Calculated properties

HSE06 hybrid DFT gives NbNi3 (P63/mmc) an average DOS within approximately ±0.4 eV of the Fermi level of 0.341 states/eV per atom.

BLYP predicts that AgBi (#51) has a cell volume per atom of 27 Å3/atom.

PBEsol+SOC predicts that U2BiSbTe2 (#11) (2 + 2 superlattice) has an average DOS within approximately ±0.4 eV of the Fermi level of 1.917 states/eV per atom, a maximum site-projected spin moment of 2.010 μB and a maximum absolute site-resolved orbital moment m_orb of 2.806 μB.

HSE06 hybrid DFT predicts that ordered K0.5Na0.5NbO3 (#99) (1 + 1 superlattice) has a theoretical density of 4.532 g/cm³, a mean NN distance of 2.058 Å, an a of 3.933 Å, a cell parameter along the c axis of 8.148 Å, a mean separation ⟨d⟩ between potassium and its 12 closest neighbors of 2.840 Å and a mean separation ⟨d⟩ between sodium and its 12 closest neighbors of 2.801 Å. Experiment gives K0.5Na0.5NbO3 (alloy, Amm2) a density of 4.46 g/cm³ (ceramic, hot pressed, 98.9% dense).

DFT-LDA gives TaMo4 (I4/m) an average DOS within approximately ±0.4 eV of the Fermi level of 0.527 states/eV per atom.

MACE-MPA-0 (machine-learned potential) gives Ba2Sr3Pd (Immm) an E_form of -0.2 eV per atom.

DFT (PBEsol) gives SrMgSb (I4/mmm) a calculated band gap of 0.0 eV.

r2SCAN meta-GGA gives HfAuGa (F-43m) (remark: doubtful) a theoretical density of 12.33 g/cm³.

DFT (PBEsol) gives MnCoSi (#62) an average DOS within approximately ±0.4 eV of the Fermi level of 0.735 states/eV per atom, a DOS spin polarization near EF of -17.19 % and a maximum site-projected spin moment of 2.714 μB. In the lab, MnCoSi (Pnma) shows an ordered moment of 2.6 μB (for Mn, 4.2 K, neutron diffraction).

r2SCAN meta-GGA predicts that NbNiPd (Pmmn) (2 + 2 superlattice) has an E_form of -0.3 eV per atom.

HLE17 gives an isolated sheet of GeP an ionization energy of 7.0 eV.

PET-MAD-S 1.6 (machine-learned potential) predicts that ordered Mo0.5W0.5Cr2 (#216) (1 + 1 superlattice) has a cell volume per atom of 13 Å3/atom.

PET-MAD-S 1.6 (machine-learned potential) gives ordered Ba0.25Sr0.75InAs0.5P0.5 (#107) (1 + 1 superlattice) a bulk modulus B0 of 35 GPa.

DFT (PBEsol) predicts that Rb2KCu3AsP (R3m) has a hole effective mass (harmonic mean over directions) of 1.071 m₀.

HSE06 hybrid DFT gives Sc2NiPd (P4/mmm) (1 + 1 superlattice) an average DOS within approximately ±0.4 eV of the Fermi level of 0.433 states/eV per atom.

HSE06 hybrid DFT predicts that YScN2 (#129) (2 + 2 superlattice) has a calculated band gap of 1.0 eV.

HSE06 hybrid DFT predicts that columbite TiO2 has a median optical transition energy E_med of 6.961 eV.

HISS+SOC gives SrAlBi2 (#123) an average DOS within approximately ±0.4 eV of the Fermi level of 0.362 states/eV per atom.

HSE06 hybrid DFT gives NbMoAs2 (#44) (1 + 1 superlattice) a calculated band gap of 0.0 eV.

r2SCAN meta-GGA predicts that CrFeNi8 (#83) (1 + 1 superlattice) has a cell volume per atom of 11 Å3/atom.

DFT (PBEsol) predicts that Ru6Al5Ge (#65) has a cell volume per atom of 13 Å3/atom.

r²SCAN+D3(BJ) predicts that Ir2TeSeF2 (#156) (2 + 2 superlattice) has an E_form of -0.8 eV per atom.

DFT (PBEsol) predicts that AgRhCo (#25) has a net spin moment of 0.8 μB/atom.

HSE06 hybrid DFT gives L10 VIr (P4/mmm) (remark: doubtful: it includes the strain energy of another functional's geometry) an E_form of -0.6 eV per atom.